crystal, symmetry, system, measured, method, remark, result
Rb5AgO2Te, P4/mmm, -, -, HSE, -, lattice constant a 5.666 Å; lattice constant c 9.662 Å; density 3.720 g/cm³; mean distance to the nearest neighbour 2.671 Å
Cu2HgZrSe2Te2, Fmm2, -, -, MS0, -, volume 26.8 Å³/atom
Cs3TaO2S2, Imm2, at 0.5 GPa, -, GGA-PBEsol, -, volume 32.6 Å³/atom
PbSiC, P-3m1, -, -, HSE12s, -, volume 21.3 Å³/atom
Cr3Al, Pm-3n, on the lattice of Cr3Si, -, r²SCAN, -, magnetic moment 0.00 μB/atom
TiAg2In4, P4/mmm, -, -, LDA, -, density of states within about 0.2 eV of the Fermi level 0.423 states/eV per atom
SrLaGe4, I-4m2, -, -, HISS, -, calculated band gap 0.00 eV
PdSi2P3, Imm2, on the lattice of NiSi2P3, -, optPBE-vdW, -, density of states within about 0.2 eV of the Fermi level 0.131 states/eV per atom
Ba5V4O15, P-3m1, on the lattice of Ba5Nb4O15, -, HSE, -, calculated band gap 2.60 eV
Mo2ZrCN2, P3m1, -, -, BLYP, -, calculated band gap 0.00 eV
Zn4BiTeSBr, I-4m2, -, -, GGA-PBEsol, -, formation energy -0.18 eV/atom
SrCa3Zn2, P4mm, -, -, HSE, -, volume 32.9 Å³/atom
Ta2Zr2GeSi, P4mm, -, -, r²SCAN, -, lattice constant a 3.787 Å; lattice constant c 7.484 Å; density 9.982 g/cm³; mean distance to the nearest neighbour 2.631 Å
L12 TaCo3, Pm-3m, -, volume 12.36 Å³/atom (diffraction), EAM (force field), -, volume 12.3 Å³/atom
Pt2Pd2Ag, C2/m, -, -, vdW-DF2, -, density of states within about 0.4 eV of the Fermi level 1.405 states/eV per atom
SrTa2SO5, Cm, -, -, MACE-MPA-0 (machine-learned potential), doubtful: the cell and its end members may not have kept one structure, energy of mixing from SrTa2O6 and SrTa2S6 in the P-31m structure 37.56 meV/atom